With PBE, we obtain for orthorhombic LaTaO$_4$ (+3% biaxial strain in the (001) plane, other dimensions held) (remark: doubtful) an electron effective mass m* of 1.60 m_0.

Calculations on Ag6 Cr1 F18 Ti2 (P-3m1, #164) with PBE+U yield a ΔH$_f$ of -2.45 eV per atom.

Calculations on ordered Si$_{0.5}$Ge$_{2.5}$N$_4$ (Pm, #6) (-0.75% biaxial strain in the (001) plane) with PBEsol yield an electron effective mass m* of 0.30 m_0.

With LDA, we obtain for Re1 Ti1 (Cmmm, #65) a density of states N(E) averaged over approximately E$_F$ ± 0.2 eV of 0.935 states/eV per atom and a Fermi velocity averaged over the Fermi surface of 4.804 10⁵ m/s.

With PBEsol, we obtain for ordered Ba$_{0.5}$Ca$_{0.5}$Sb$_2$ (Pm, #6) (-2% biaxial strain in the (100) plane) a unit-cell parameter a of 4.838 angstrom, a b-axis length of 4.232 angstrom, a c of 9.082 angstrom, a ρ$_{calc}$ of 6.085 g/cm3, an average nearest-neighbour interatomic distance of 3.071 angstrom and a smallest first-neighbour distance of antimony of 2.920 angstrom.

Calculations on Si2CGe (Pmn21) (+1.5% biaxial strain in the (001) plane) with revPBE+D3(BJ)+SOC yield a computed band gap E$_g$ of 0.00 eV.

With PBE, we obtain for Au1 Br6 Cs2 In1 (Fm-3m, #225) (at 1.5 GPa) a density of states N(E) averaged over approximately E$_F$ ± 0.2 eV of 0.161 states/eV per atom.

Calculations on B1 AlN (+2.4% shear strain between [001] and [110]) with PBEsol (remark: doubtful: differences from other cells or methods may come from unequal k-meshes, smearings or other settings) yield a lowest q = 0 optical phonon frequency ν$_{opt}$ (minus sign if imaginary) of 463.1 cm^-1.

With SevenNet-0 (machine-learned potential), we obtain for cadmoselite (CdSe) a shear modulus (VRH average) of 12.34 GPa, an isotropic Young's modulus in the Voigt–Reuss–Hill (VRH) scheme of 33.88 GPa, a c$_{11}$ of 61.98 GPa, a c$_{12}$ of 38.87 GPa, a c$_{13}$ of 32.67 GPa and a c$_{33}$ of 67.14 GPa. In the lab, it shows a shear modulus of 15.29 GPa (polycrystal, 295 K, from pulse-echo speeds of sound), a Young's modulus of 42 GPa, a C11 of 74.9 GPa (wurtzite, single crystal, 298 K, adiabatic), a C12 of 46.1 GPa (wurtzite), a C13 of 39.3 GPa (single crystal, 298 K) and a C33 of 83.55 GPa (hexagonal, single crystal, 298 K).

Calculations on ordered Hf$_{0.25}$Zr$_{0.25}$Ti$_{0.5}$O$_2$ (Cmm2, #35) (+0.5% uniaxial strain along [100]) with HSE06 yield a computed band gap E$_g$ of 3.89 eV.

With PBE, we obtain for face-centered cubic Ru an atomic volume of 13.8 Å3/atom. Experiment gives Ru (P63/mmc) a volume of 13.57 Å³/atom (diffraction).

Calculations on α-MnTe (P6$_3$/mmc, #194) (+1.6% biaxial strain in the (0001) plane) with LDA yield an atomic volume of 18.6 Å3/atom. Experimentally, unstrained MnTe (P63/mmc) has a volume of 24.89 Å³/atom (diffraction).

Calculations on Mo1 Nb1 S4 (P-6m2, #187) (+1.5% uniaxial strain along [11-20]) with PBE+D3(BJ) yield an average lateral strain of -0.287 %.

Calculations on Hf3 O8 Si1 (Immm, #71) (+0.8% uniaxial strain along [010]) with PBEsol yield a computed minimum direct band gap of 2.766 eV.

Calculations on ordered In$_{0.6}$Ga$_{0.4}$P$_{0.8}$As$_{0.2}$ (R3m, #160) (at 4 GPa) with PBEsol yield an atomic volume of 22.6 Å3/atom.

Calculations on Pb2GeSi (C2/m) with WC yield a computed band gap E$_g$ of 0.00 eV.

Calculations on ordered Cd$_{0.5}$Zn$_{0.5}$O (P3m1, #156) (+4.5% biaxial strain in the (0001) plane) with PET-MAD-S 1.6 (machine-learned potential) yield a lowest q = 0 optical phonon frequency ν$_{opt}$ (minus sign if imaginary) of 77.85 cm^-1.

With LDA, we obtain for a sheet of SnGeSeTe (+1% uniaxial strain along a shortest lattice vector) (remark: doubtful) an electron affinity (EA) of 4.34 eV.

With PBEsol, we obtain for Hf1 Pt2 S8 Sn1 (C2/m, #12) an electron effective mass m* of 0.36 m_0.

With PBE, we obtain for V2C (P-3m1) a ρ$_{calc}$ of 5.747 g/cm3, an average nearest-neighbour interatomic distance of 2.030 angstrom, a unit-cell parameter a of 2.896 angstrom, a c of 4.530 angstrom and a mean distance between the vanadium site and the 3 closest atoms of 2.030 angstrom. In experiments on it, the density is 5.75 g/cm³ (Mo2C type, x-ray) and a = 2.9, c = 4.587 Å (Mo2C type).

With PBE, we obtain for As1 K1 O2 (R-3m, #166) an atomic volume of 14.7 Å3/atom. In experiments on As1 K1 O2 (Pbcm), the volume is 18.03 Å³/atom (diffraction).

With AM05, we obtain for C5 Nb3 V1 W1 (R3m, #160) a ΔH$_f$ of -0.45 eV per atom.

With PBEsol, we obtain for Co1 Zn1 (P-6m2, #187) (+2.25% biaxial strain in the (0001) plane, other dimensions held) a lowest q = 0 optical phonon frequency ν$_{opt}$ (minus sign if imaginary) of 131.1 cm^-1.

With PET-OMat-S (machine-learned potential), we obtain for Fe1 Ni2 Pt1 (Pmma, #51) (+1.2% uniaxial strain along [100]) an atomic volume of 12.5 Å3/atom.

With PBEsol, we obtain for Au1 Cu1 Ni1 Zn1 (F-43m, #216) (on the lattice of PdNiAuZn) an average nearest-neighbour interatomic distance of 2.611 angstrom and a mean distance between the copper site and the 8 closest atoms of 2.611 angstrom.

With PBE, we obtain for As2 Ca1 Cd2 (P-3m1, #164) (on the lattice of CaCd2P2) a K$_0$ of 71 GPa.

Calculations on ordered Mg$_{0.5}$Zn$_{0.5}$O (P3m1, #156) with rigid-ion Morse (force field) yield an atomic volume of 11.8 Å3/atom.

With PET-OMat-S (machine-learned potential), we obtain for Cd1 O6 Sn1 V2 (R3, #146) (remark: without LO-TO splitting) a highest-frequency Γ mode without LO–TO splitting of 589 cm^-1.

Calculations on antifluorite K$_2$Se (Fm-3m, #225) (-1.5% biaxial strain in the (001) plane) with PBEsol (remark: without LO-TO splitting) yield a highest-frequency Γ mode without LO–TO splitting of 128 cm^-1.

Calculations on La2ScGaO6 (P4/mmm) with MACE-MPA-0 (machine-learned potential) (remark: without LO-TO splitting) yield a highest-frequency Γ mode without LO–TO splitting of 711 cm^-1.

With PET-OMat-S (machine-learned potential), we obtain for LaFe5 (P6/mmm) an atomic volume of 15.4 Å3/atom.

With PBE, we obtain for ordered PbSi$_{0.5}$Ge$_{1.5}$ (P3m1, #156) (+1% biaxial strain in the (0001) plane) (remark: doubtful) an E$_{strained}$ − E$_{unstrained}$ of 1.497 meV/atom.